First-principles data

CoSi in Pnma by GFN1-xTB (tight binding) (remark: doubtful: it relaxed to a cell whose proportions differ from the given one's by over 8%; without LO-TO splitting) -> ω_max(Γ) 409 cm⁻¹; vs measured: CoSi (P213): highest zone-centre phonon 420 cm⁻¹ (single crystal, infrared reflectivity)
Rb₂AuH₅ in I4mm by PET-MAD-S 1.6+D3(BJ) (machine-learned potential) (remark: without LO-TO splitting) -> ω_max(Γ) 2114 cm⁻¹
KMg₄As₃ in P4/mmm by PET-MAD-S 1.6+D3(BJ) (machine-learned potential) (remark: without LO-TO splitting) -> ω_max(Γ) 320 cm⁻¹
Ga₃Al₃N₅As in P3m1 by PBEsol (remark: without LO-TO splitting) -> ω_max(Γ) 734 cm⁻¹
ScInN₂ in C2/m by PBEsol (remark: without LO-TO splitting) -> ω_max(Γ) 584 cm⁻¹
BeZnSn₂N₄ in I4̄ by PET-MAD-S 1.6+D3(BJ) (machine-learned potential) (remark: without LO-TO splitting) -> ω_max(Γ) 679 cm⁻¹
Ti3Mn2Pd in P4/mmm by HSE06 (remark: without LO-TO splitting) -> ω_max(Γ) 386 cm⁻¹
Pb₃Sn₃S₂Se₄ in P3̄m1, +0.75% uniaxial strain along [1-100] by r2SCAN (remark: without LO-TO splitting) -> ω_max(Γ) 227 cm⁻¹
ZrPt₂S₃Se₃ in P3m1 by rVV10 (remark: without LO-TO splitting) -> ω_max(Γ) 307 cm⁻¹
KAgGeCl₆ in F4̄3m by LDA+SOC (remark: without LO-TO splitting) -> ω_max(Γ) 343 cm⁻¹
NaSr2LiCl6 in R3 by PET-OMAD-S (machine-learned potential) (remark: without LO-TO splitting) -> ω_max(Γ) 228 cm⁻¹
TaRuCo in P63/mmc, at 9 GPa by PET-OMat-S (machine-learned potential) (remark: without LO-TO splitting) -> ω_max(Γ) 265 cm⁻¹